First-principles data

1. CdCl2-type CoCl2: DFT-HSE06 maximum local spin moment 2.638 Bohr magnetons; vs expt.: ordered moment = 3.1 μB (rhombohedral, for Co, neutron diffraction)
2. Rb2MoAgCl6 [#225], neutral vacancy on the rubidium sublattice, 30-atom supercell: vdW-DF-C09 maximum local spin moment 2.303 Bohr magnetons
3. Ti2TaNbO8 [Immm]: MS2 maximum local spin moment 0.505 Bohr magnetons
4. TiBrCl [#129], (100) slab, 6.9 Å slab: DFT-PBEsol maximum local spin moment 1.649 Bohr magnetons
5. CrF3 [R-3c]: BLYP maximum local spin moment 2.734 Bohr magnetons; vs expt.: ordered moment = 3 μB (rhombohedral VF3 type, for Cr, neutron diffraction)
6. MnS2 [#205], (001) slab, 5.4 Å slab: WC maximum local spin moment 3.027 Bohr magnetons
7. ordered CdSe0.5Te0.5 [#156], bismuth-for-tellurium substitution, substitution level 1/9: r2SCAN+D3(BJ) maximum local spin moment 0.358 Bohr magnetons
8. H2NiO2 [#164], 2D slab, number of layers: 3: PW91 maximum local spin moment 1.630 Bohr magnetons
9. MgMnO3 ilmenite: DFT-PBEsol maximum local spin moment 2.650 Bohr magnetons; vs expt.: ordered moment = 2.527 μB (for Mn, 3 K, powder neutron diffraction)
10. rutile MnF2 [P42/mnm]: r2SCAN+rVV10 maximum local spin moment 4.213 Bohr magnetons; vs expt.: ordered moment = 5.12 μB (for Mn, neutron powder diffraction)
11. ordered Si0.5Ge2.5N4 [#6], neutral vacancy on the nitrogen sublattice (site 1 of 8), 28-atom supercell: DFT-r2SCAN maximum local spin moment 0.198 Bohr magnetons
12. Cu2Sb-type MnAlGe, (001) slab, 5.8 Å slab: DFT-PBE maximum local spin moment 2.161 Bohr magnetons
13. FeCoC2O6 [#148]: DFT (LDA) maximum local spin moment 3.630 Bohr magnetons
14. AlVTe4 [#10], 2D slab, 1 monolayer: DFT (LDA) (remark: doubtful) maximum local spin moment 1.178 Bohr magnetons
15. In2GaAlO6 [#146], lead-for-indium substitution (site 2 of 2), substitution level 1/8: DFT-PBEsol maximum local spin moment 0.205 Bohr magnetons
16. MgO [#223], neutral hydrogen in an interstitial position, 24-atom supercell: mBJ maximum local spin moment 0.023 Bohr magnetons
17. BaCrO2 [#123]: PBEsol+U maximum local spin moment 3.430 Bohr magnetons
18. tetragonal Sr2NiWO6: mBJ maximum local spin moment 1.791 Bohr magnetons; vs expt.: ordered moment = 1.9 μB (for Ni, give or take 0.2, at 1.5 K, by neutron diffraction, on a powder)
19. CeTe3 [#63], 2D slab, number of layers: 2: PBE+D3(BJ) maximum local spin moment 0.664 Bohr magnetons
20. Mn3Sn [#194]: optB86b-vdW maximum local spin moment 1.721 Bohr magnetons; vs expt.: ordered moment = 2.54 μB (single crystal, for Mn, single-crystal neutron diffraction at 300 K)
21. BSbO4 [#141], molybdenum-for-antimony substitution, Mo doping level: 12.5%: DFT-r2SCAN (remark: doubtful) maximum local spin moment 0.594 Bohr magnetons
22. FeAlF5 [#71], (100) slab, 9.0 Å slab: DFT-PBEsol maximum local spin moment 3.596 Bohr magnetons
23. Bi2O2Se [#139], titanium-for-bismuth substitution, substitution level 1/10: DFT-PBE maximum local spin moment 0.603 Bohr magnetons
24. CrCl3, 2D slab: revPBE maximum local spin moment 2.862 Bohr magnetons